Calculated properties

| Formula | Symmetry | Case | Method | Remark | Result | experiment |
|---|---|---|---|---|---|---|
| TiSiO4 | Pnc2 | - | SevenNet-0+D3(BJ) (machine-learned potential) | - | shear modulus (Hill average) 108.0 GPa; Young's modulus (Hill average) 284.4 GPa; Poisson's ratio (Hill average) 0.317; longitudinal speed of sound in a polycrystal 9.656 km/s; transverse speed of sound in a polycrystal 4.998 km/s; elastic Debye temperature 801.9 K | - |
| LaNi4Ag | F-43m | - | OFR2 | - | density of states within about 0.2 eV of the Fermi level 1.087 states/eV per atom | - |
| VMoIrAu | Pmmm | - | PET-OMat-S (machine-learned potential) | - | lowest optical phonon at the zone centre (negative if imaginary) 67.70 cm⁻¹ | - |
| LiAgZnGeTe4 | I-4 | - | MACE-MPA-0 (machine-learned potential) | - | transverse speed of sound in a polycrystal 1.461 km/s; elastic Debye temperature 155.5 K | - |
| InAlBP3 | Pmn21 | - | PET-OMAD-S (machine-learned potential) | - | volume 18 Å³/atom | - |
| MgSnSe2 | P3m1 | - | BEEF-vdW | - | computed band gap 1.4 eV | - |
| ordered LuAl0.5In0.5O3 | P2_1/c | - | MGGAC | - | computed band gap 5.0 eV | - |
| Ni2CuIn | P4/mmm | - | vdW-DF2 | - | computed band gap 0.0 eV | - |
| PbPo (lead polonide) | F-43m | - | HSE06 | - | computed smallest direct gap 1.268 eV; hole mass (harmonic mean over directions) 0.335 m_e | - |
| Sc2InAl3N6 | P3m1 | - | N12 | - | formation energy -1.0 eV/atom | - |
| Hf2MnRh | P4/mmm | - | LDA | - | volume 15 Å³/atom | - |
| MgZnCuInS4 | I-4 | - | PBEsol | - | longitudinal speed of sound in a polycrystal 5.149 km/s; transverse speed of sound in a polycrystal 2.518 km/s; elastic Debye temperature 306.2 K | - |
| BiInS3 | Cmc2_1 | - | HSE06+D3(BJ) | - | volume 26 Å³/atom | - |
| Ti2PdAl8 | P4/mmm | - | EAM (force field) | doubtful: it relaxed to a cell whose proportions differ from the given one's by over 8% | shear modulus (Hill average) 22.71 GPa; Young's modulus (Hill average) 61.51 GPa; elastic constant C11 90.82 GPa; elastic constant C12 59.47 GPa; elastic constant C13 60.91 GPa; elastic constant C33 88.46 GPa | - |
| K2NaInI4 | P2/m | +1.5% uniaxial deformation along [010], cell otherwise fixed | PET-OMAD-S (machine-learned potential) | - | energy relative to the unstrained cell 0.645 meV/atom; uniaxial stress, positive in tension 0.334 GPa | - |
| Hf2Ge | I4/mcm | -2% biaxial strain parallel to (001) | HSE06 | - | computed band gap 0.0 eV | unstrained Hf2Ge (I4/mcm): band gap 0 eV (metallic, no gap) |
| ordered Ga0.5Al0.5As | Pmm2 | fixed GaAlP2 cell | r²SCAN | without LO-TO splitting | highest zone-center phonon 425 cm-1 | - |
| Ag2FeSnS4 | Fmm2 | - | r²SCAN | - | magnetic moment 0.0 μB/atom | - |
| ZrSn2S6 | R-3 | - | HSE06+D3(BJ) | - | volume 22 Å³/atom | - |
| Hf2ZrGa3Al6 | Fmmm | - | PET-MAD-S 1.6 (machine-learned potential) | - | lowest optical phonon at the zone centre (negative if imaginary) 69.39 cm⁻¹ | - |
| TiGeN2O | Cc | - | HSE06 | - | electron effective mass 1.97 m_e | - |
| In2AlSb3 | P3m1 | - | r²SCAN | - | lowest optical phonon at the zone centre (negative if imaginary) 25.29 cm⁻¹ | - |
| BaSrZnAs2 | Cmc2_1 | - | PBEsol | - | transverse speed of sound in a polycrystal 2.229 km/s; elastic Debye temperature 243.2 K | - |
| TiRuO3 | R-3 | - | r²SCAN | - | lowest optical phonon at the zone centre (negative if imaginary) 173.5 cm⁻¹ | - |